compound & space group & case & experimental value & method & remark & result \\
\hline
CrAgTe4 & P2/m & - & - & HSE06 & not the ground state & calculated energy band gap 0.00 eV \\
rhombohedral ZnCuIrEu & R3m & - & - & PBEsol+U & - & magnetization M 1.77 μ_B/atom \\
Au2In7Sn & P1 & - & - & PBEsol & - & ΔH$_{f}$ -0.13 eV/atom \\
CuAg3 & P-6m2 & - & - & PBEsol & - & V/N 15.5 Å³ per atom \\
1T-platinum(IV) selenide & - & +1.5% shear, axes [11$\bar{2}$0] and [0001] & - & HSE06+D3(BJ) & doubtful: it relaxed to a cell whose proportions differ from the given one's by over 8%; without LO-TO splitting & highest Γ-point phonon frequency 241 1/cm \\
tetragonal Cu$_{3}$ReV$_{4}$As$_{4}$ & I4mm & - & - & PET-MAD-S 1.6 (machine-learned potential) & - & elastic Debye temperature θ$_{D}$ 317.0 K \\
rhombohedral Zn$_{7}$Se$_{2}$Te$_{5}$ & R3m & - & - & Stillinger-Weber (force field) & - & lowest zone-centre optic mode frequency (negative when imaginary) 27.96 1/cm \\
rhombohedral Al$_{2}$B$_{3}$P$_{4}$N & R3m & - & - & PBEsol & - & DOS near E$_{F}$ (about ±0.2 eV) 0.154 states/eV per atom \\
triclinic lithium cadmium borate & P$\bar{1}$ & - & - & WC & doubtful: it includes the strain energy of another functional's geometry & ΔH$_{f}$ -1.98 eV/atom \\
rhombohedral Al$_{3}$GaNb$_{2}$ & R$\bar{3}$m & at p = 9 GPa & - & HSE06 & - & lowest zone-centre optic mode frequency (negative when imaginary) 109.4 1/cm \\
TiNbAu & P4/nmm & - & - & r2SCAN & without LO-TO splitting & highest Γ-point phonon frequency 247 1/cm \\
trigonal Pb$_{2}$SrS$_{3}$ & P$\bar{3}$m1 & - & - & PET-MAD-S 1.6 (machine-learned potential) & without LO-TO splitting & highest Γ-point phonon frequency 245 1/cm \\
rhombohedral SnSi$_{7}$ & R3 & - & - & PBEsol & - & V/N 19.2 Å³ per atom \\
Be2SnGeAs4 & I-4 & - & - & PBEsol & - & directional harmonic mean hole mass ⟨1/m$_{h}$*⟩⁻¹ 0.161 m0; Hill shear modulus 47.20 GPa; Hill-averaged Young's modulus 115.8 GPa; elastic stiffness constant C$_{11}$ 116.0 GPa; elastic stiffness constant C$_{12}$ 49.63 GPa \\
chalcopyrite magnesium silicon nitride & I$\bar{4}$2d & - & MgSiN2 (wurtzite-type superstructure, orthorhombic, Pna21): band gap 5.6 eV (powder, X-ray absorption and emission spectroscopy) & DD-RSH-CAM & - & calculated energy band gap 5.71 eV \\
monoclinic CsBr$_{2}$ & C2/m & - & - & r2SCAN & without LO-TO splitting & highest Γ-point phonon frequency 217 1/cm \\